Calculated properties

BaAl4O7 (C2/c) / r2SCAN-L / average electron effective mass 0.44 m₀
Mn4NiIr3 (I4/mmm) / MACE-MPA-0 (machine-learned potential) / formation enthalpy -0.2 eV per atom
EuCo4P3 (P4/mmm), +2% biaxial strain in (001), no Poisson relaxation / r2SCAN meta-GGA / electronic density of states near the Fermi level (within about 0.2 eV) 0.526 states/eV per atom / spin polarisation in the vicinity of the Fermi level 19.63 % / largest on-site spin moment 6.802 μB / ΔE vs. the undeformed cell 13.14 meV/atom / mean in-plane stress σ∥ (positive = tensile) 7.272 GPa
SnGeSeTe (Pm), +3% biaxial strain in (001), no Poisson relaxation / rev-vdW-DF2 / calculated energy gap 0.6 eV
Mg2Si (Fm-3m), +2.4% uniaxial strain along [111] / PBEsol+D3(BJ) (remark: without LO-TO splitting) / highest Γ-point phonon frequency 302 cm^-1; vs experimental value: unstrained Mg2Si (Fm-3m): highest zone-centre phonon 266.9 cm⁻¹ (300 K, infrared-active TO mode)
PbPdPt2O6 (Cmmm) / DFT (PBEsol) / formation enthalpy -0.7 eV per atom
PbSb2S4 (R-3m) / r2SCAN+rVV10 / average electron effective mass 0.24 m₀
MnFe5Co2 (I4/mmm) / DFT (PBEsol) / net spin moment 2.1 μ_B/atom
Ti2CoPd (P4/mmm) / MACE-MPA-0 (machine-learned potential) / lowest zone-center optical phonon frequency (negative if imaginary) 78.66 cm^-1
ZrNi3Ge2Si2 (Pm) / SevenNet-l3i5 (machine-learned potential) / K0 117 GPa
SnGeO4 (Cmmm), ε_biax = -2.4% in the (100) plane / evGW0@PBEsol / calculated direct band gap 3.695 eV
BaSr2S3 (C2/c) / HSE06 hybrid DFT / calculated energy gap 3.3 eV
TaIrSi (Pnma) / r2SCAN meta-GGA / electronic density of states near the Fermi level (within about 0.4 eV) 0.266 states/eV per atom / polycrystalline shear modulus in the Voigt-Reuss-Hill approximation 139.6 GPa / Young's modulus E in the Hill approximation 358.9 GPa / Poisson's ratio (Hill) 0.285 / polycrystalline longitudinal sound velocity 5.540 km s⁻¹ / shear sound speed (polycrystalline) 3.036 km s⁻¹
C2H6Br5SeTa (Cmc21), with the lattice vectors of C2H6Cl5SeTa / HSE06+D3(BJ) / calculated direct band gap 2.821 eV
BaYAlO4 (I4mm) / SevenNet-l3i5 (machine-learned potential) / volume per atom 14 Å^3/atom
Cs4Rb4ZnHgBi4 (C2/m), at 0.5 GPa / HSE06 hybrid DFT / a-axis lattice constant 21.31 Å / lattice parameter b 6.363 Å / lattice constant c 11.03 Å / calculated density 4.455 g/cm^3 / mean NN distance 3.339 Å / minimum first-shell distance around Cs 3.801 Å
CsAlSe2 (C2/c) / RS-DDH / calculated energy gap 4.5 eV
Hf2N2Se (P63/mmc) / DD-PBE0 / calculated energy gap 1.2 eV
D019 WCo3 (P63/mmc) / r2SCAN meta-GGA / electronic density of states near the Fermi level (within about 0.2 eV) 0.587 states/eV per atom / spin polarisation in the vicinity of the Fermi level 19.03 % / largest on-site spin moment 0.744 μB
Ba3FeSb2O6 (P-3m1) / WC / net spin moment 0.3 μ_B/atom
BaCaSbBr (R-3m) / SevenNet-0 (machine-learned potential) (remark: without LO-TO splitting) / highest Γ-point phonon frequency 156 cm^-1
Pd3Ag2 (P4/mmm), -1% biaxial strain in the (001) plane / HSE06 hybrid DFT / volume per atom 16 Å^3/atom
La2SmAg (I4/mmm) / DFT (PBEsol) (remark: not the ground state) / net spin moment 1.6 μ_B/atom
CaIn2GeO6 (R3), R3 ordering, 80% unlike pairs / HSE06 hybrid DFT / calculated energy gap 3.3 eV